Task: estimate the DFT (PBE) result for Mg2O3Zn (#71).
Answer: E_form -2.22 eV/atom

Task: estimate the MACE-MPA-0 (machine-learned potential) result for a sheet of hexagonal GaTe (P63/mmc) (1 layer) (remark: doubtful: it includes the strain energy of another functional's geometry).
Answer: E_form -0.41 eV/atom

Q: What does DFT (PBEsol) give for ordered W0.5Mo0.5S2 (#65)?
A: The E_form is -0.52 eV/atom.

Task: estimate the DFT (r2SCAN) result for O8Ti3V (#8).
Answer: E_form -3.19 eV/atom

Task: estimate the MACE-MPA-0 (machine-learned potential) result for Co3Ir (#44).
Answer: E_form 0.02 eV/atom

Experiment gives SrSi2 (I41/amd) a formation enthalpy of -120.9 kJ/mol, or -0.4177 eV/atom (298 K, Knudsen effusion mass spectrometry and weight loss).
Q: What does DFT (PBEsol) give for SrSi2 (P4332)?
A: The E_form is -0.42 eV/atom.

Q: What does DFT (r2SCAN) give for tetragonal SRO (#140) (remark: doubtful: it includes the strain energy of another functional's geometry)?
A: The E_form is -2.07 eV/atom.

Task: estimate the DFT (PBEsol) result for ordered Ga0.8Al0.2Sb (#160).
Answer: E_form -0.12 eV/atom